When Hf2RuPdBi2 [I-42d] is calculated with DFT-HSE06, the cell volume per atom is 21.7 Å³ per atom.
When Mg2Zn4Se4TeS [Cm] is calculated with DFT-PBEsol, the cell volume per atom is 24.0 Å³ per atom.
We ran rev-vdW-DF2 on PbSi9C2 [P3m1] and found that its cell volume per atom is 19.3 Å³ per atom.
When C18H10Cl2 [P-1] (P = 1 GPa) is calculated with r2SCAN+D3(BJ), the cell volume per atom is 9.7 Å³ per atom. As measured, C18H10Cl2 (P-1) at ambient pressure has a volume of 10.80 Å³/atom (293 K, diffraction).
We ran EAM (force field) on Co4Pd3Ni3 [P3m1] (+2% uniaxial strain along [11-20]) and found that its cell volume per atom is 12.5 Å³ per atom.
We ran DFT-PBEsol on Co2NiIn3 [I4/mmm] (I4/mmm order with 56% unlike pairs) and found that its cell volume per atom is 14.7 Å³ per atom.
When PbNb2S6 [P-31m] is calculated with DFT-PBEsol, the cell volume per atom is 22.9 Å³ per atom.
When CoAg [P21/m] is calculated with HISS (remark: doubtful: it relaxed to a cell whose proportions differ from the given one's by over 8%), the cell volume per atom is 15.6 Å³ per atom.
When Sc2AuIn [P4/mmm] is calculated with DFT-r2SCAN, the cell volume per atom is 21.0 Å³ per atom.
When wurtzite MgS [P63mc] (started as wurtzite) is calculated with PET-OMAD-S (machine-learned potential), the cell volume per atom is 22.5 Å³ per atom. Experiment gives MgS (Fm-3m) a volume of 17.61 Å³/atom (diffraction).
We ran PET-OMat-S (machine-learned potential) on AuInGeSe2S2 [C2] ([100] axis strained uniaxially by +1.6%) and found that its cell volume per atom is 25.8 Å³ per atom.
We ran PET-OMAD-S (machine-learned potential) on Ge2SiN4 [I-42d] and found that its cell volume per atom is 10.7 Å³ per atom.